GGA-PBEsol predicts that AuTe₂Cl (Cmcm) (at 1 GPa) has an average volume per atom of 25.6 Å³/atom. Experimentally, AuTe2Cl (Cmcm) at ambient pressure has a volume of 26.16 Å³/atom (diffraction).
PET-OMat-S+D3(BJ) (machine-learned potential) predicts that SnSSe (Cm) (+2% uniaxial strain along [010]) has an average volume per atom of 24.2 Å³/atom.
LDA predicts that CuFeSe₂ (P3m1) (+0.75% biaxial strain in the (0001) plane) has a calculated band gap of 0.00 eV.
PBE+rVV10L predicts that ordered WS₁.₅Se₀.₅ (Pmm2) has a calculated band gap of 0.84 eV.
PET-MAD-S 1.6 (machine-learned potential) gives B2 RuAl (Pm3̄m) (at 6 GPa) an average volume per atom of 12.9 Å³/atom. Measurements on RuAl (Pm-3m) at ambient pressure find a volume of 13.39 Å³/atom (diffraction).
GGA-PBEsol predicts that KCo₂In₉ (P6/mmm) has an average DOS within approximately ±0.4 eV of the Fermi level of 0.318 states/eV per atom.
GGA-PBE predicts that CdSc2O4 (Fd-3m) has a Poisson's ratio ν_H in the Hill approximation of 0.322, a v_L (polycrystal) of 6.763 km/s, a v_t (polycrystal) of 3.467 km/s and a Debye temperature (elastic) of 486.7 K.
GGA-PBEsol predicts that Ba₂SrSi₆ (P3̄m1) has an E_f of -0.41 eV atom⁻¹.
GGA-PBEsol predicts that ordered NbAs₀.₅P₀.₅ (Imm2) (-0.75% biaxial strain in the (001) plane) has a longest P bond length in the first coordination shell of 2.536 Å and an ε_zz (z normal to the (001) plane) of 0.768 %.
PET-OMat-S (machine-learned potential) predicts that rutile HfO₂ (+1.5% biaxial strain in the (001) plane) has a ΔE vs. the undeformed cell of 6.270 meV/atom and a mean in-plane normal stress in the tension-positive convention of 5.157 GPa.
r²SCAN gives a two-dimensional crystal of ordered Mo₀.₂₅W₀.₇₅Se₁.₅Te₀.₅ a calculated band gap of 1.51 eV.
r²SCAN predicts that simple cubic Sb has an average DOS within approximately ±0.4 eV of the Fermi level of 0.488 states/eV per atom.
GGA-PBEsol gives Na₂CuP (Cmcm) (+1.2% uniaxial strain along [100]) a longest Na bond length in the first coordination shell of 3.287 Å and an average transverse strain of -0.099 %.
rev-vdW-DF2 gives AuO₂F₆ (P1̄) (-3% uniaxial strain along [100]) (remark: doubtful: the average over energy may be far from the value at the Fermi level itself, and can even change the other way) an average DOS within approximately ±0.2 eV of the Fermi level of 0.954 states/eV per atom.
PET-OMat-S (machine-learned potential) predicts that Ni8Ge3Si5 (Pm) has a Voigt–Reuss–Hill shear modulus of 57.61 GPa, an isotropic Young's modulus in the Voigt–Reuss–Hill (VRH) scheme of 153.5 GPa, a Poisson's ratio ν_H in the Hill approximation of 0.332, a v_L (polycrystal) of 5.814 km/s, a v_t (polycrystal) of 2.917 km/s and a Debye temperature (elastic) of 417.6 K.
GGA-PBEsol gives orthorhombic PdSi an average volume per atom of 14.5 Å³/atom. In experiments on it, the volume is 14.51 Å³/atom (diffraction).